At the r²SCAN+rVV10 level, RbNbB2O6 [Pmn21] shows a shear modulus of 29 GPa and a Young's modulus of 73 GPa.
According to r²SCAN+rVV10, AgRhS2 (silver rhodium sulfide) [R-3m] has a shear modulus of 24 GPa and a Young's modulus of 66 GPa.
According to r²SCAN, TmSbO4 [P-1] has a shear modulus of 76 GPa and a Young's modulus of 197 GPa.
At the r²SCAN level, the Th-Pd-In compound Th2Pd2In [P4/mbm] shows a shear modulus of 34 GPa and a Young's modulus of 93 GPa.
At the r²SCAN level, CrTiNbSe4 (chromium titanium niobium selenide) [Cm] shows a shear modulus of 43 GPa and a Young's modulus of 106 GPa.
At the r²SCAN level, CaNiGe2 (calcium nickel germanide) [Cmcm] shows a shear modulus of 42 GPa and a Young's modulus of 109 GPa.
At the r²SCAN level, LiOH·H2O [C2/m] shows a shear modulus of 16.7 GPa and a Young's modulus of 43.7 GPa.
At the r²SCAN+rVV10 level, cubic BaZrO3 [Pm-3m] shows a shear modulus of 103 GPa and a Young's modulus of 256 GPa. In the lab, it shows a shear modulus of 97.2 GPa (polycrystal, 96% dense, 298 K) and a Young's modulus of 243 GPa.
According to r²SCAN, SrMnTeO6 [P312] has a shear modulus of 54 GPa and a Young's modulus of 138 GPa.
At the r²SCAN level, CaAsP2 [P-1] shows a shear modulus of 31 GPa and a Young's modulus of 77 GPa.
According to r²SCAN+rVV10, ScPdGe (scandium palladium germanide) [P-62m] has a shear modulus of 63 GPa and a Young's modulus of 164 GPa.
At the r²SCAN level, La3Al4Si6 [P-3m1] shows a shear modulus of 41 GPa and a Young's modulus of 105 GPa.
According to r²SCAN, the Mg-V-Os compound MgV4Os5 [P4/mmm] has a shear modulus of 141 GPa and a Young's modulus of 356 GPa.
According to r²SCAN+rVV10, Sr2Y3Te6 [C2/m] has a shear modulus of 26 GPa and a Young's modulus of 65 GPa.
According to r²SCAN+rVV10, In3AsS2 [Pmn21] has a shear modulus of 15 GPa and a Young's modulus of 39 GPa.
At the r²SCAN level, the Ba-Ag-Zn compound Ba3Ag3Zn [C2/m] shows a shear modulus of 11 GPa and a Young's modulus of 29 GPa.
At the r²SCAN level, MgMnSe2 [R-3m] shows a shear modulus of 42 GPa and a Young's modulus of 105 GPa.
According to r²SCAN+rVV10, TaNbSe3 (tantalum niobium selenide) [P21/m] has a shear modulus of 50 GPa and a Young's modulus of 125 GPa.
At the r²SCAN level, the Mn-Ir compound MnIr2 [Cm] shows a shear modulus of 136 GPa and a Young's modulus of 347 GPa.
According to r²SCAN, PbNb8O14 (lead niobium oxide) [Pbam] has a shear modulus of 103 GPa and a Young's modulus of 263 GPa.
At the r²SCAN+rVV10 level, MgAl2GeN4 [I-42m] shows a shear modulus of 109 GPa and a Young's modulus of 274 GPa.
At the r²SCAN level, zinc-blende CdSe shows a shear modulus of 15 GPa and a Young's modulus of 42 GPa. Experiment gives CdSe (F-43m) a Young's modulus of 53 GPa (film, on GaSb (211)B substrate, nanoindentation). Experiment gives CdSe (P63mc) a shear modulus of 15.3 GPa.
At the r²SCAN level, Pd8Te [I4/mmm] shows a shear modulus of 30 GPa and a Young's modulus of 84 GPa.
At the r²SCAN level, B2 HfCo shows a shear modulus of 85 GPa and a Young's modulus of 216 GPa.